vacancy-ordered double perovskite cesium platinum iodide, (111)-plane biaxial strain: +2.4%, cell clamped out of plane / DFT-r2SCAN / calculated smallest direct gap: 0.884 eV; vs expt.: unstrained Cs2PtI6 (Fm-3m): band gap 1.3 eV (powder, experimental gap)
InGaO$_3$ (I4/mcm, tetragonal), at 9 GPa / HSE06@PBE / calculated smallest direct gap: 1.796 eV; vs expt.: InGaO3 (β-Ga2O3 type, C2/m) at ambient pressure: band gap 3.3 eV (approximate)